Computed values

compound; symmetry; case; theory; result; expt.
Ti2WAl2; C2/m; at 10 GPa; DFT (LDA); density of states within about 0.2 eV of the Fermi level 0.678 states/eV per atom; -
Zr2C3; Cmcm; on the lattice of Zr2B3; DFT (r2SCAN); density of states within about 0.2 eV of the Fermi level 0.256 states/eV per atom; -
As3In4N; Pmm2; on the lattice of In4NP3; DFT (PBEsol); density of states within about 0.2 eV of the Fermi level 0.049 states/eV per atom; -
GaMnPd2; Fm-3m; -; WC; "density of states within about 0.2 eV of the Fermi level 0.486 states/eV per atom; mean Fermi velocity 6.298 10⁵ m/s; spin polarisation near the Fermi level -19.69 %; largest spin moment on one atom 3.646 μB"; -
Ru3ZnGe2; P4/mmm; at 9 GPa; DFT (PBEsol); density of states within about 0.2 eV of the Fermi level 0.685 states/eV per atom; -
BaMgZn2; R3m; +2% uniaxial strain along [0001]; DFT (r2SCAN); "density of states within about 0.2 eV of the Fermi level 0.704 states/eV per atom; mean Fermi velocity 4.215 10⁵ m/s; energy relative to the unstrained cell 1.622 meV/atom; uniaxial stress, positive in tension 0.881 GPa"; -
NiAgSn2; P21/m; -3% uniaxial strain along [010]; hybrid DFT (HSE06); "density of states within about 0.2 eV of the Fermi level 0.281 states/eV per atom; energy relative to the unstrained cell 0.784 meV/atom; uniaxial stress, positive in tension 0.326 GPa"; -
AlIn2PdRh2Zr3; Amm2; +2% biaxial strain in the (001) plane; DFT (PBEsol); "density of states within about 0.2 eV of the Fermi level 0.547 states/eV per atom; energy relative to the unstrained cell 9.201 meV/atom; mean in-plane stress, positive in tension 3.930 GPa"; -
In3Se4; R-3m; at 3 GPa; BEEF-vdW; density of states within about 0.2 eV of the Fermi level 0.176 states/eV per atom; -
Eu2O2Se; P-3m1; +4.5% uniaxial strain along [11-20], other dimensions held; DFT (PBEsol); "density of states within about 0.2 eV of the Fermi level 1.992 states/eV per atom; spin polarisation near the Fermi level 98.33 %; largest spin moment on one atom 6.129 μB; energy relative to the unstrained cell 15.48 meV/atom; uniaxial stress, positive in tension 6.010 GPa"; -
1T-PdSe2; -; -; HSE06+D3(BJ); "density of states within about 0.2 eV of the Fermi level 0.306 states/eV per atom; mean Fermi velocity 5.950 10⁵ m/s; shear modulus (Hill average) 38.87 GPa; Young's modulus (Hill average) 101.4 GPa; elastic constant C11 180.8 GPa; elastic constant C12 69.52 GPa"; -
AlIr2Sc; Fm-3m; on the lattice of ScIr2Cd; DFT (r2SCAN); "density of states within about 0.2 eV of the Fermi level 0.105 states/eV per atom; shear modulus (Hill average) 81.78 GPa; Young's modulus (Hill average) 202.1 GPa; elastic constant C11 239.4 GPa; elastic constant C12 71.33 GPa; elastic constant C44 80.32 GPa"; -
Cu4Ti3; I4/mmm; -1.6% uniaxial strain along [001]; DFT (r2SCAN); "density of states within about 0.2 eV of the Fermi level 0.392 states/eV per atom; spin polarisation near the Fermi level -8.14 %; largest spin moment on one atom 0.382 μB; energy relative to the unstrained cell 1.896 meV/atom; uniaxial stress, positive in tension -2.523 GPa"; unstrained Cu4Ti3 (I4/mmm): ordered moment 0.17 μB (single crystal, for Ti, 5 K, single-crystal neutron diffraction)
Ti2MnRh2AuGa2; P-4m2; -; DFT (PBEsol); density of states within about 0.2 eV of the Fermi level 0.535 states/eV per atom; -
CNa; P-6m2; -; LAK; "density of states within about 0.2 eV of the Fermi level 0.652 states/eV per atom; mean Fermi velocity 5.059 10⁵ m/s"; -
FeLaPtScZn4; Amm2; -; hybrid DFT (HSE06); "density of states within about 0.2 eV of the Fermi level 0.405 states/eV per atom; spin polarisation near the Fermi level -1.25 %; largest spin moment on one atom 3.007 μB"; -